DFT results

Compound	Space group	Theory	Result	measured
TlInSe2	I4/mcm	HSE06+D3	calculated least direct gap 0.93 eV; density 7.46 g/cm³; energy above competing phases -48 meV/atom	smallest direct gap = 1.36 eV (TlSe type, single crystal, forbidden direct transition, extrapolated to zero pressure, optical absorption), density = 7.18 g/cm³ (tetragonal, single crystal, 293 K)
zirconium dichloride (ZrCl2)	R-3m, No. 166	HSE06+D3	calculated least direct gap 2.10 eV; density 4.40 g/cm³; energy above competing phases -110 meV/atom	-
Cs6S11	Cm, No. 8	HSE06	calculated least direct gap 2.22 eV	-
bismuth(III) phosphate (BiPO4)	C2221, No. 20	r²SCAN	calculated least direct gap 4.45 eV	-
α-GeSe	Pnma	r2SCAN+rVV10	calculated least direct gap 1.03 eV	smallest direct gap = 1.15 eV (single crystal, room-temperature absorption)
Eu2PaO4Cl	P4/mmm	HSE06	calculated least direct gap 1.45 eV; density 7.71 g/cm³	-
FHfN	P21/c, No. 14	HSE06	calculated least direct gap 4.15 eV	-
Ba2PdTe	R-3m, No. 166	r2SCAN+rVV10	calculated least direct gap 1.00 eV	-
sodium tetrachloromercurate(II) (Na2HgCl4)	Pbam, No. 55	r2SCAN+rVV10	calculated least direct gap 2.83 eV	-
lanthanum copper oxysulfide (LaCuOS)	P4/nmm, No. 129	HSE06	calculated least direct gap 2.99 eV; density 6.12 g/cm³	band gap = 3.1 eV, density = 6.14 g/cm³ (measured density)
Cs2H4Zn	P-3m1, No. 164	HSE06	calculated least direct gap 4.22 eV	-
LiMoNaO4	P4122, No. 91	r²SCAN	calculated least direct gap 4.61 eV	-
La2O2Te	I4/mmm	HSE06	calculated least direct gap 3.08 eV	-
BaSn(BO3)2	R-3	HSE06	calculated least direct gap 6.00 eV	-
cubic spinel zinc gallate	-	r²SCAN	calculated least direct gap 3.41 eV	-
HLuSe	P-6m2, No. 187	HSE06	calculated least direct gap 2.69 eV	-
AcAlO3	Pnma, No. 62	r²SCAN	calculated least direct gap 3.31 eV	-
SrBr2	Pnma	HSE06	calculated least direct gap 5.69 eV	-
lithium yttrium fluoride (LiYF4)	I41/a, No. 88	rVV10	calculated least direct gap 7.70 eV	band gap = 10.0 eV (scheelite)
lithium metaborate (LiBO2)	I-42d, No. 122	HSE06	calculated least direct gap 9.29 eV	LiBO2 (P21/c): optical gap = 7.56 eV (vacuum-UV transmission cutoff)
Na2S3Sn2	C2/c, No. 15	HSE06	calculated least direct gap 1.47 eV	-
AlCuI4	I-4, No. 82	HSE06	calculated least direct gap 3.93 eV	-
ZnCl2	R-3m	HSE06	calculated least direct gap 5.85 eV	-
lithium carbodiimide (Li2CN2)	I4/mmm, No. 139	HSE06	calculated least direct gap 4.92 eV	-